Calculated properties

Crystal; Space group; Case; Theory; Result; lab value
LuAuTe2; P-42_1m; -; DFT-r2SCAN; high-frequency dielectric constant 13.10; -
Na2CuAu3; R-3m; -; isotropic Eliashberg theory in PBEsol; superconducting transition temperature from isotropic Eliashberg theory 0.0 K; -
NiP2; Pnma; -; DFT-r2SCAN; volume per atom 14.9 Å^3/atom; NiP2 (C2/c): volume 14.50 Å³/atom (diffraction)
Cs3AgO; P6_3/mmc; -; DFT-HSE06; volume per atom 44.1 Å^3/atom; -
CaTiO3; R3c; -; DFT-r2SCAN; static dielectric constant ε_0 53.9; CaTiO3 (Pnma): static permittivity 162 (at microwave frequency)
Li8BaCd; R-3m; -; DFT-r2SCAN; formation enthalpy -0.03 eV/atom; -
Y2Ti2O7; P2_1; -; DFT-HSE06; calculated E_g (direct) 4.74 eV; -
AgSiF5; I-4; gap: HSE06, wavelength: 589, thickness: 500; r²SCAN with independent particles and HSE06's gap, at 589 nm; "refractive index n at 589 nm (below the direct band gap) 1.46; optical birefringence at λ = 589 nm (provided ħω is below the direct bandgap) 0.021"; -
Lu3ScPb2Po2; R3m; -; DFT-r2SCAN; net spin moment 0.00 μB/atom; -
Si4CH3Cl; P3; -; DFT-r2SCAN; electron effective mass 0.34 m₀; -
LiPS4; C2/m; -; time-dependent LDA; main EELS peak energy (TDDFT) 18.9 eV; -
theta-CuAl2; -; -; DFT-r2SCAN; formation enthalpy -0.16 eV/atom; formation enthalpy -9.75 kcal/mol (298 K)